Simulation summary

crystal	symmetry	method	V/N [Å³/atom]	lab value
Cs2Ba3(P2O7)2	#19	RPBE	19.6	volume = 17.60 Å³/atom (296 K, diffraction)